First-principles data

crystal	space group	system	functional	remark	result	measured
In5P3S3	Pm, #6	-	LDA	-	calculated largest energy gap near the Fermi level 0.444 eV; calculated E_gap (HOMO-LUMO) 0.444 eV	-
HgBa2O2Br2	C2/m, #12	Te_Br, on 1 of 8 sublattice sites	r²SCAN	-	calculated largest energy gap near the Fermi level 2.328 eV; calculated E_gap (HOMO-LUMO) 0.499 eV	-
In4AlGa11As12Sb4	P3m1	-	PBE0	-	calculated largest energy gap near the Fermi level 0.841 eV; calculated E_gap (HOMO-LUMO) 0.841 eV	-
hexagonal gallium(III) sulfide	-	Bi_S (site 3 of 3), on 1 of 18 sublattice sites	DD-RSH-CAM	-	calculated largest energy gap near the Fermi level 1.448 eV; calculated E_gap (HOMO-LUMO) 1.448 eV; net μ_spin per cell 1 Bohr magnetons; highest spin moment of any atom 0.304 Bohr magnetons	undoped Ga2S3 (Cc): band gap 2.8 eV
ZnCd6MgSe8	I-4m2, #119	-	HSE06	-	calculated largest energy gap near the Fermi level 1.781 eV; calculated E_gap (HOMO-LUMO) 1.781 eV	-
BaMgF4	Cmcm	Cu substituting for Mg, 1 in 4	HISS	-	calculated largest energy gap near the Fermi level 6.427 eV; calculated E_gap (HOMO-LUMO) 6.427 eV; net μ_spin per cell 1 Bohr magnetons; highest spin moment of any atom 0.861 Bohr magnetons	undoped BaMgF4 (Cmc21): optical gap 9.5 eV (absorption onset from transmission and excitation spectra)
clinopyroxene manganese metagermanate	-	Bi_Ge, on 1 of 8 sublattice sites	B3LYP	not the ground state; doubtful	calculated largest energy gap near the Fermi level 1.870 eV	-
LiLa2FeO6	R-3	neutral Li interstitial, 40-atom cell	HSE06	not the ground state; doubtful	calculated largest energy gap near the Fermi level 1.900 eV	-
rock-salt lead telluride	-	Nb_Pb, on 1 of 16 sublattice sites	PBEsol	doubtful: the moment doesn't fit the electron count, so bands are partly filled on this k-mesh	calculated largest energy gap near the Fermi level 0.683 eV; calculated E_gap (HOMO-LUMO) 0.000 eV	undoped PbTe (Fm-3m): band gap 0.3 eV (298 K)
Zn8S4Se3Te	Pmm2, #25	-	r²SCAN	-	calculated largest energy gap near the Fermi level 1.430 eV; calculated E_gap (HOMO-LUMO) 1.430 eV	-
Hg2Cd6PS7	Imm2, #44	far configuration	PBEsol	-	calculated largest energy gap near the Fermi level 0.433 eV; calculated E_gap (HOMO-LUMO) 0.000 eV	-
Al2BiLaO6	Imm2, #44	P_O (site 2 of 3), 4.17% P doping	HSE06	-	calculated largest energy gap near the Fermi level 1.366 eV; net μ_spin per cell 1 Bohr magnetons; highest spin moment of any atom 0.269 Bohr magnetons	-